Calculated properties

HSE gives Mg2GeSe4 [Fd-3m] (at 1.5 GPa) an average volume per atom of 22.3 Å³ per atom. r2SCAN+D3(BJ)-ATM predicts that Li2In2STe3 [C2] has an average volume per atom of 29.8 Å³ per atom. HSE gives Sc$_{6}$AlN$_{7}$ [Immm] ((001)-plane biaxial strain: +0.8%) an average volume per atom of 11.0 Å³ per atom. GGA-PBEsol gives NbPt$_{2}$Ni [I$\bar{4}$m2] an average volume per atom of 14.3 Å³ per atom. HSE predicts that CsCuO [Cmcm] has an average volume per atom of 27.1 Å³ per atom. Experimentally, CsCuO (Cmcm) has a volume of 25.60 Å³/atom (diffraction). SevenNet-0+D3(BJ) (machine-learned potential) gives SrMgSb [I4/mmm] an average volume per atom of 29.0 Å³ per atom. GGA-PBEsol predicts that chalcopyrite cadmium germanium phosphide [I$\bar{4}$2d] has an average volume per atom of 22.1 Å³ per atom. When it is measured, the volume is 22.15 Å³/atom (diffraction). GGA-PBEsol predicts that GaAl$_{2}$P$_{2}$As [I$\bar{4}$m2] ((001)-plane biaxial strain: +4.5%) has an average volume per atom of 22.0 Å³ per atom. r²SCAN predicts that Nb$_{3}$Pd$_{2}$ [I4/mmm] ((001)-plane biaxial strain: +1.5%) has an average volume per atom of 16.8 Å³ per atom. r²SCAN predicts that Ca2NiPtGa [Imm2] has an average volume per atom of 20.1 Å³ per atom. HISS+SOC predicts that In$_{7}$PAs$_{6}$ [R3m] has an average volume per atom of 27.4 Å³ per atom. r²SCAN predicts that LaAuZn$_{2}$Sn [Imm2] has an average volume per atom of 21.8 Å³ per atom. PET-OMAD-S (machine-learned potential) predicts that HfTaZrSi6 [P2] has an average volume per atom of 15.4 Å³ per atom. GGA-PBEsol gives NaSrCdBi [F$\bar{4}$3m] an average volume per atom of 29.9 Å³ per atom. HSE predicts that Mg2ZnN2 [I4/mmm] has an average volume per atom of 11.9 Å³ per atom. r²SCAN gives BaSrCa$_{2}$O$_{2}$S$_{2}$ [P3m1] an average volume per atom of 24.6 Å³ per atom.